* In<sub>4</sub>Ga<sub>3</sub>AlSe<sub>8</sub> in P-42m, tetragonal, V<sub>Ga</sub><sup>×</sup> defect (site 3 of 3), 32-atom supercell, referenced to the pure elements: HSE06 (remark: doubtful: it includes the strain energy of another functional's geometry) formation energy E<sub>f</sub> 3.8 eV
* ZrIn2 in I41/amd: LDA (remark: doubtful: it includes the strain energy of another functional's geometry) formation energy from the elements -0.4 eV atom⁻¹ [lab value: formation enthalpy = -114.6 kJ/mol, or -0.3959 eV/atom (298 K, drop solution calorimetry in liquid aluminium)]
* (100) Ir<sub>5</sub>Rh<sub>4</sub> surface in I4/mmm, tetragonal, t<sub>film</sub> = 8.1 Å: PBEsol electron work function 4.8 eV
* Cd<sub>4</sub>ZnSeTe<sub>4</sub> in I-4m2, tetragonal, Ga<sub>Cd</sub> defect (next to 4 Te), 1 out of 20: HSE06 theoretical maximum gap around the Fermi energy 1.278 eV, theoretical energy of the lowest unoccupied state relative to the highest occupied state 0.000 eV
* SrMoO4 in P21/c, (001) surface, 10.5 Å film: PBEsol (remark: doubtful: the cell isn't fully relaxed) theoretical minimum direct band gap 4.030 eV
* ScZr<sub>4</sub>N<sub>5</sub>, (110) slab, film thickness ~10 Å, {210}-oriented with respect to the parent cubic axes, C in place of the outermost N: HSE06 density of states within about 0.2 eV of the Fermi energy 0.227 states/eV per atom
* Co<sub>4</sub>ZnSi<sub>3</sub> in R3, rhombohedral, Zn<sub>Co</sub><sup>×</sup> defect (next to 6 Co, 5 Si and 2 Zn), 32 atoms per supercell: HSEsol density of states within about 0.4 eV of the Fermi energy 0.122 states/eV per atom, spin polarization near E<sub>F</sub> 14.16 %, net magnetic moment of the simulation cell (spin only) 7.009 μB, max. atomic spin moment m<sub>s</sub> 1.003 μB
* LaGe<sub>5</sub> in Immm, orthorhombic, V<sub>Ge</sub><sup>×</sup> defect (10-fold site), 24 atoms per supercell: r2SCAN average displacement of first-nearest-neighbor atoms away from the defect site 0.019 Å, largest displacement of a host atom 0.063 Å
* InAlAsSb in P3m1, trigonal, Al<sub>As</sub><sup>×</sup> defect, 36-atom supercell, referenced to the pure elements: r2SCAN formation energy E<sub>f</sub> 2.8 eV
* Hf2VS4Se2 in C2/m, sheet, 2 layers: HSE06+D3(BJ) max. atomic spin moment m<sub>s</sub> 1.130 μB
* Y<sub>2</sub>Co<sub>2</sub>Ga in P4/mbm, tetragonal: r2SCAN cell parameter a 7.046 Å, lattice constant c 3.844 Å
* Al5P3As2 in Cm, (010) surface, 3.9 Å film: HSE06 theoretical minimum direct band gap 3.023 eV
* InGaSb2 in I-42d, (110) surface, 11.2 Å film: HSE06 theoretical E<sub>gap</sub> 1.1 eV [lab value: bulk Ga0.5In0.5Sb (alloy, F-43m): band gap = 0.43 eV]
* (100) Sc<sub>2</sub>Ni<sub>2</sub>Si surface in Immm, orthorhombic, t<sub>film</sub> = 7.8 Å: r2SCAN electron work function 4.0 eV
* Ge5Si2C in Cmm2, neutral Ge interstitial, 32-atom cell, from the pure elements: PBEsol formation energy E<sub>f</sub> 1.4 eV
* AgHS in Aem2, sheet, 2 layers: r2SCAN+D3(BJ) m<sub>e</sub>* 0.49 m_0
* Y<sub>2</sub>ZnSn in P-1, triclinic: LDA density of states within about 0.4 eV of the Fermi energy 0.942 states/eV per atom
* La3Ru2Cu4 in C2/m, (010) surface, 6.3 Å film: r2SCAN surface energy γ 1.1 J/m^2
* In<sub>4</sub>N<sub>3</sub>As in Pmm2, orthorhombic: r2SCAN+SOC density of states within about 0.4 eV of the Fermi energy 0.067 states/eV per atom
* L12 TiRh<sub>3</sub>, Sc<sub>Ti</sub> defect, 1 out of 8: PBEsol substitution energy 0.3 eV
* LaS2 in Pnma, Se substituting for S (site 2 of 3), 1 in 32: evGW@r2SCAN theoretical maximum gap around the Fermi energy 1.475 eV, theoretical energy of the lowest unoccupied state relative to the highest occupied state 1.475 eV
* (110) RhCu<sub>4</sub>Al<sub>5</sub> surface in P4/m, tetragonal, t<sub>film</sub> = 13.9 Å: PBEsol surface energy γ 1.7 J/m^2
* Mg2Cu3Ga in P63/mmc: r2SCAN (remark: doubtful) density of states within about 0.4 eV of the Fermi energy 0.243 states/eV per atom
* (100) La<sub>2</sub>Pt<sub>2</sub>In surface in P4/mbm, tetragonal, t<sub>film</sub> = 11.8 Å: PBEsol (remark: doubtful) density of states within about 0.2 eV of the Fermi energy 0.682 states/eV per atom
* FeMoO4Cl in #129: PBEsol+SOC (remark: not the ground state) magnetization M 0.7 μB/atom
* (110) TaPd<sub>2</sub>Cu surface in P4/mmm, tetragonal, t<sub>film</sub> = 6.0 Å: rMS-RPBEl (remark: doubtful: it includes the strain energy of another functional's geometry) surface energy γ 1.9 J/m^2
* PtAu2 in I4/mmm, neutral Pt-on-Au antisite, 27-atom cell, Pt-rich: PET-MAD-S 1.6 (machine-learned potential) formation energy E<sub>f</sub> 0.2 eV
* (001) pyrite-type zinc peroxide surface, t<sub>film</sub> = 9.8 Å: TM ionization potential (IP) 5.1 eV
* Cd<sub>5</sub>S<sub>3</sub>SeTe in Imm2, orthorhombic: LDA theoretical E<sub>gap</sub> 0.2 eV
* CrGaAl<sub>2</sub> in I4/mmm, tetragonal: r2SCAN density of states within about 0.4 eV of the Fermi energy 0.266 states/eV per atom, max. atomic spin moment m<sub>s</sub> 2.797 μB
* GaAl5As6 in C222, B substituting for Al (site 1 of 3), 1 in 10: DD-RSH-CAM theoretical maximum gap around the Fermi energy 1.849 eV, theoretical energy of the lowest unoccupied state relative to the highest occupied state 1.849 eV
* Hf<sub>3</sub>Cr<sub>2</sub>N<sub>5</sub> in I4/mmm, tetragonal: PBEsol incompressibility 250 GPa